Crystal, Space group, Case, Theory, Remark, Result, measured
Y8P3Te4Se, R-3m, "Zr_Y defect (next to 3 P and 3 Te), 1 of 16 replaced", r²SCAN+SOC, doubtful: it includes the strain energy of another functional's geometry, substitutional energy 1.24 eV, -
TaMn4Cd, F-43m, -, DFT-r2SCAN, -, electronic DOS in a window of about ±0.4 eV centered on the Fermi energy 1.002 states/eV per atom; spin polarization near EF 2.03 %; largest local spin magnetic moment μ_spin 1.995 μB, -
Sr3LaTa2Fe2O12, P1, "F_O defect (site 3 of 12), 4.17% F-doped", DFT-r2SCAN, doubtful: two programs disagree under PBEsol, electronic DOS in a window of about ±0.4 eV centered on the Fermi energy 0.136 states/eV per atom; spin polarization near EF -100 %; net spin magnetisation per cell 17 μB; largest local spin magnetic moment μ_spin 3.759 μB, -
LaCu10In, Pmmm, "neutral Cu vacancy (site 3 of 5), 24-atom cell", SCAN+rVV10, -, electronic DOS in a window of about ±0.4 eV centered on the Fermi energy 0.387 states/eV per atom, -
NaLi2Sb, Fm-3m, "(110) facet, 16.7 Å thin film", r²SCAN+rVV10, -, theoretical VBM–CBM gap 1.25 eV, -
TaSn3TeS5Se2, Pm, -, DFT (LDA), doubtful: it includes the strain energy of another functional's geometry, E_form -0.49 eV per atom, -
EuC2, I4/mmm, -, HISS, -, net magnetic moment μ 2.33 μB per atom, "EuC2 (C2/c): saturation moment per atom 2.233 μB (ceramic, 2.5 K, vibrating sample magnetometry up to 14 T)"
La2GeI2, R-3m, "sheet, 1 layer", HSE06+D3, -, EA 4.40 eV, -
MgV2O4, I4_1/amd, "Hf_V defect, 1 of 8 replaced", DFT-r2SCAN, -, electronic DOS in a window of about ±0.4 eV centered on the Fermi energy 0.270 states/eV per atom; spin polarization near EF 44.99 %; net spin magnetisation per cell 3 μB; largest local spin magnetic moment μ_spin 1.730 μB, -
Fr3Bi, -, "(110) film, about 10 Å thick", DFT-PBEsol, -, lattice parameter along the a axis 6.632 Å; unit-cell parameter b 9.379 Å; average nearest-neighbor distance ⟨dNN⟩ 3.935 Å; out-of-plane distance between the outermost atoms 7.581 Å, -
Al2SiO5, Pnnm, "Cr substituting for Al (6-fold site), 1 in 8", DFT-r2SCAN, -, theoretical width of the largest electronic gap close to EF 3.070 eV; theoretical E_gap (HOMO-LUMO) 3.070 eV, "undoped Al2SiO5 (andalusite, Pnnm): band gap 9.2 eV (300 K, normal-incidence specular reflectance)"
Au4In4TeSe7, Pm, -, LAK, -, theoretical VBM–CBM gap 1.84 eV, -
chalcopyrite CuGaTe2, -, -, DFT-HSE06, -, theoretical width of the largest electronic gap close to EF 1.308 eV; theoretical E_gap (HOMO-LUMO) 1.308 eV, band gap 1.23 eV (chalcopyrite)
Y2Rh2In, Immm, "(010) facet, 8.7 Å thin film", DFT-r2SCAN, -, work function Φ 3.69 eV, -
Mg3BN3, P4/mmm, "B_i^× defect, 56 atoms per supercell, pure elements as reference", r²SCAN+rVV10, -, defect formation energy 2.00 eV, -
Pt3Sn4, C2/m, -, PET-OMat-S (machine-learned potential), -, average volume per atom 21.5 A^3/atom, -